| Formula | Space group | Case | measured | Theory | Remark | Calculated band gap [eV] |
|---|---|---|---|---|---|---|
| TiNb2 | Cmcm | +2% biaxial strain in the (100) plane | - | PBEsol | - | 0.0 |
| C<sub>2</sub>H<sub>9</sub>N<sub>4</sub>O<sub>4</sub>P | Cc | - | - | HSE06+D3 | - | 6.6 |
| Ti<sub>3</sub>VC<sub>2</sub>P<sub>2</sub> | P3m1 | - | - | HSE06 | - | 0.0 |
| TiMnAs | P-62m | spins parallel | - | PBEsol | - | 0.0 |
| NbTe<sub>2</sub> (niobium(IV) telluride) | P6<sub>3</sub>/mmc | - | NbTe2 (C2/m): band gap = 0 eV (a metal, no gap) | HSE06 | - | 0.0 |
| SOI<sub>2</sub> | P2<sub>1</sub>/c | at 1 GPa | - | HSE06+D3(BJ) | - | 1.9 |
| Cs2CaZn2S4 | C2/m | +2% uniaxial strain along [010] | - | r²SCAN+D3(BJ)-ATM | - | 3.1 |
| Tl<sub>2</sub>Al<sub>2</sub>SeS<sub>3</sub> | C2/m | - | - | LDA | - | 1.9 |
| In<sub>6</sub>AlP<sub>3</sub>As<sub>4</sub> | R3m | at 3 GPa | - | LDA | - | 0.0 |
| Mg<sub>6</sub>GeO<sub>8</sub> | Fm-3m | -1.6% biaxial strain in the (001) plane | - | DD-r²SCANH | - | 8.2 |
| Ca<sub>2</sub>LaTaO<sub>6</sub> | R-3 | - | - | SOGGA | - | 3.8 |
| K₂CeF₆ | P-62m | - | - | r2SCAN | - | 2.7 |
| La<sub>2</sub>CdPtO<sub>6</sub> | R-3 | -1.2% uniaxial strain along [1-100] | - | PBEsol | - | 1.8 |
| Sr2YInTe4 | P2/m | - | - | HSE06 | - | 0.3 |
| Cd<sub>4</sub>Hg<sub>2</sub>SeTe<sub>5</sub> | Cm | - | - | r2SCAN | - | 0.4 |
| In<sub>4</sub>AgAl<sub>3</sub> | P4/mmm | - | - | LDA (VWN) | - | 0.0 |
| SnSeO | P3<sub>1</sub> | -1% biaxial strain in the (0001) plane | - | HSE06 | - | 2.1 |
| MnFe<sub>2</sub>CoNi | Fmm2 | -1% uniaxial strain along [010] | - | PBEsol+DMFT | - | 0.0 |
| GaAl<sub>4</sub>P<sub>2</sub>As<sub>3</sub> | R3m | - | - | HSE06 | - | 1.9 |
| CuSiO3 | Pmma | -0.8% biaxial strain in the (001) plane | unstrained CuSiO3 (dehydrated dioptase, R-3): band gap = 3.52 eV (powder, 300 K, UV-VIS reflectance) | HSE06+D3(BJ) | not the ground state | 3.8 |
| SnMo<sub>3</sub>Se<sub>6</sub>Te<sub>2</sub> | P3m1 | at 4.5 GPa | - | PBEsol+DMFT | - | 0.0 |
| BaSrIn<sub>2</sub>Sb<sub>2</sub> | P-3m1 | - | - | HSE06 | - | 0.0 |
| Hf<sub>2</sub>TaS<sub>2</sub>Se<sub>4</sub> | P3m1 | +1.6% uniaxial strain along [0001], other dimensions held | - | HSE06 | - | 0.0 |
| C<sub>26</sub>H<sub>10</sub>N<sub>4</sub>Se<sub>4</sub> | P-1 | - | - | HISS+SOC | - | 0.9 |